DFT results

| compound | symmetry | lab value | functional | remark | result |
|---|---|---|---|---|---|
| VCoCu | I4mm, #107 | - | LDA | - | average Fermi velocity 1.444 10⁵ m/s; highest spin magnetic moment among all atomic sites 0.000 Bohr magnetons |
| L12 Pd$_3$Fe | - | - | PBEsol | doubtful | average Fermi velocity 2.735 10⁵ m/s |
| TiAg | P4/nmm, #129 | - | LDA | doubtful | average Fermi velocity 3.748 10⁵ m/s |
| L12 YIn$_3$ | - | - | PBEsol | doubtful | average Fermi velocity 6.402 10⁵ m/s |
| MoCo | P4/mmm, #123 | - | PBEsol | - | average Fermi velocity 5.400 10⁵ m/s |
| TaNbP2 | P-6m2 | - | PBE | - | average Fermi velocity 3.703 10⁵ m/s; Voigt–Reuss–Hill shear modulus 120.4 GPa; E$_{Hill}$ 299.2 GPa; C11 278.1 GPa; C12 113.1 GPa; C13 150.2 GPa |
| SnSb | P4/mmm | - | PBE | doubtful | average Fermi velocity 11.38 10⁵ m/s |
| L11 NiCu | R-3m, #166 | - | LDA (VWN) | - | average Fermi velocity 3.576 10⁵ m/s |
| L12 LaPb$_3$ | - | - | revPBE | doubtful | average Fermi velocity 5.037 10⁵ m/s |
| BaSi | Cmcm | - | PBE | doubtful | average Fermi velocity 2.956 10⁵ m/s |
| CdGeP$_2$ (cadmium germanium phosphide) | R3m, #160 | - | PBEsol | doubtful | average Fermi velocity 3.645 10⁵ m/s |
| InAlNSb | R3m | - | PBE | doubtful | average Fermi velocity 3.972 10⁵ m/s |
| PtAu | P-6m2, #187 | - | r2SCAN+rVV10 | - | average Fermi velocity 8.088 10⁵ m/s |
| Zr$_2$Au | I4/mmm, #139 | - | PBE | - | average Fermi velocity 4.177 10⁵ m/s |
| FeMn | Pm-3m, #221 | - | LDA | - | average Fermi velocity 2.892 10⁵ m/s; DOS spin polarization near E$_F$ 52.87 %; highest spin magnetic moment among all atomic sites 1.521 Bohr magnetons |
| B2 IrAl | Pm-3m, #221 | - | PBEsol | - | average Fermi velocity 3.947 10⁵ m/s |
| hcp rhodium | - | - | RPBE | doubtful | average Fermi velocity 3.879 10⁵ m/s |
| NbP (niobium phosphide) | P-6m2, #187 | - | PBEsol | - | average Fermi velocity 3.061 10⁵ m/s |
| CuSnO$_2$ | P4mm, #99 | - | PBEsol | - | average Fermi velocity 3.088 10⁵ m/s |
| hcp gadolinium | P6$_3$/mmc, #194 | ordered moment 6.44 μB (single crystal, for Gd, local 4f moment by spin density integration, below saturation at unstated measurement temperature, excludes conduction electron polarization, polarized neutron diffraction) | PBE | - | average Fermi velocity 2.277 10⁵ m/s; highest spin magnetic moment among all atomic sites 7.220 Bohr magnetons |
| CuPt | P4/mmm | - | PBE | - | average Fermi velocity 4.122 10⁵ m/s |
| TiCo | Pm-3m, #221 | - | r2SCAN | - | average Fermi velocity 4.221 10⁵ m/s; DOS spin polarization near E$_F$ 66.95 % |
| TiMoN$_2$ | P-3m1, #164 | - | PBE | - | average Fermi velocity 3.685 10⁵ m/s |
| TiRuNiGa | P4mm | - | PBE | doubtful | average Fermi velocity 3.601 10⁵ m/s |
| Au3Cu | Pm-3m | - | PBE | doubtful | average Fermi velocity 8.138 10⁵ m/s |
| AgAl | R-3m, #166 | - | PBEsol | doubtful | average Fermi velocity 8.475 10⁵ m/s |
| YSn$_3$ | Pm-3m, #221 | - | optB86b-vdW | - | average Fermi velocity 7.000 10⁵ m/s |
| beta-cobalt aluminide | - | - | PBE | doubtful | average Fermi velocity 2.914 10⁵ m/s |
| TiSTe | P3m1, #156 | - | PBEsol | - | average Fermi velocity 2.614 10⁵ m/s |
| β-zirconium monosilicide | - | - | LDA | doubtful | average Fermi velocity 4.858 10⁵ m/s |
| ThAg2 | P6/mmm | - | r2SCAN+SOC | - | average Fermi velocity 4.487 10⁵ m/s |
| Heusler TiCo2Sn | Fm-3m | ordered moment 1.03 μB (for Co, Moment per Co) | PBEsol | - | average Fermi velocity 2.735 10⁵ m/s; highest spin magnetic moment among all atomic sites 1.011 Bohr magnetons |